BiSbTe$_{3}$ (P3m1, trigonal) / r2SCAN+D3(BJ) / lattice constant a 4.337 Å / lattice constant c 31.11 Å
double perovskite strontium copper tellurate, nitrogen substituting for oxygen (5-fold site), 8.33% N / PBEsol / lattice constant a 5.415 Å / lattice constant c 8.543 Å / mean distance from the doped site to its nearest neighbour 1.975 Å / change in volume per atom 0.065 %
GeSi2 (C2/m), under -3% of biaxial strain in the (001) plane ({311} on the underlying cubic axes) / PBEsol / lattice constant a 12.54 Å / lattice constant b 3.791 Å / lattice constant c 5.599 Å
MnO (R-3m) / PBE / lattice constant a 3.183 Å / lattice constant c 7.443 Å [measured: a = 4.45 Å (NaCl type, rhombohedrally distorted)]
SnHfN$_{2}$ (Ima2, orthorhombic) / LDA / lattice constant a 5.924 Å / lattice constant b 7.922 Å / lattice constant c 5.515 Å / density 8.347 g/cm³ / mean distance to the nearest neighbour 2.064 Å / mean distance from Hf to its 4 nearest neighbours 2.037 Å
NbCo$_{2}$Ni (P4/mmm, tetragonal) / PBEsol / lattice constant a 3.641 Å / lattice constant c 3.511 Å
AuCu$_{5}$Sn$_{6}$ (P$\bar{3}$m1, trigonal), In substituting for Sn (In$_{\mathrm{Sn}}$) (site 3 of 3), 5.56% In doping / PBE / lattice constant a 4.217 Å / lattice constant c 15.61 Å / mean distance from the doped site to its 6 nearest neighbours 2.803 Å / change in volume per atom -0.287 %
hcp Hf (P63/mmc) / PBEsol / lattice constant a 3.156 Å / lattice constant c 4.991 Å / density 13.77 g/cm³ / mean distance to the nearest neighbour 3.090 Å / mean distance from Hf to its 12 nearest neighbours 3.123 Å [measured: a = 3.195 Å, density 13.31 g/cm³ (α, hexagonal, 293 K)]
FePd$_{6}$Au (P4/mmm, tetragonal) / PBE / lattice constant a 3.948 Å / lattice constant c 7.854 Å
zinc-blende CdSe (F$\bar{4}$3m, cubic) / r2SCAN / lattice constant a 6.138 Å / density 5.496 g/cm³ / mean distance to the nearest neighbour 2.658 Å / shortest distance between two atoms 2.658 Å [measured: a = 6.04 Å (zincblende), density 5.66 g/cm³ (zinc blende)]
TiMoSeTe$_{3}$ (P3m1, trigonal), Sb substituting for Mo (Sb$_{\mathrm{Mo}}$), on 1 of 4 sublattice sites / rev-vdW-DF2 / lattice constant a 3.634 Å / lattice constant c 13.97 Å / mean distance from the doped site to its 6 nearest neighbours 3.009 Å / change in volume per atom 4.587 %
Li$_{2}$RhGa (F$\bar{4}$3m, cubic) / PBEsol / lattice constant a 5.945 Å / density 5.896 g/cm³ / mean distance to the nearest neighbour 2.574 Å / shortest distance between two atoms 2.574 Å [measured: a = 6.032 Å]
Li2ZrTeO6 (R3), Nb substituting for Te, 1 in 4 / PBE / lattice constant a 5.230 Å / lattice constant c 14.07 Å / mean distance from the doped site to its 6 nearest neighbours 1.998 Å / change in volume per atom 0.628 %
OsSi (R3, rhombohedral), Ir substituting for Os (Ir$_{\mathrm{Os}}$) (site 2 of 2), 6.25% Ir doping, +1% biaxial strain in the (111) plane / PBEsol / lattice constant a 6.774 Å / lattice constant c 8.197 Å / mean distance from the doped site to its 4 nearest neighbours 2.428 Å / change in volume per atom 0.132 %
ordered Ga$_{0.5}$Al$_{0.5}$N (P3m1, trigonal), O substituting for N (O$_{\mathrm{N}}$) (site 3 of 6), on 1 of 24 sublattice sites / PBEsol / lattice constant a 3.155 Å / lattice constant c 15.33 Å / mean distance from the doped site to its 4 nearest neighbours 1.969 Å / change in volume per atom 0.822 %
TaPbSe$_{2}$ (P$\bar{6}$m2, hexagonal), As substituting for Pb (As$_{\mathrm{Pb}}$), 25% As doping / PBE / lattice constant a 3.475 Å / lattice constant c 9.401 Å / mean distance from the doped site to its 8 nearest neighbours 3.357 Å / change in volume per atom -1.251 %